Calculated properties

According to DFT-r2SCAN, orthorhombic LaSi (Cmcm, #63) has a mass density of 5.37 g/cm³, a signed distance to the hull of all other phases (positive above) of -33 meV/atom, an E_coh per atom of 5.11 eV/atom and an electronic density of states at the Fermi level N(EF) of 0.75 per eV per atom. When LaSi (orthorhombic, Pnma) is measured, the density is 5.386 g/cm³ (X-ray density).
According to DFT-PBEsol, HgSO4 (Pmn21) has a volume of 12.8 Å3/atom. In experiments on HgSO4 (Pmn21), the volume is 12.65 Å³/atom (diffraction).
According to r2SCAN+rVV10, PI3 (R-3) has a formation energy of -0.07 eV/atom. Experimentally, PI3 (hexagonal, P63) has a formation enthalpy of -10.9 kcal/mol (298 K).
At the DFT-r2SCAN level, trirutile Bi2MgO6 shows a volume of 12.7 Å3/atom.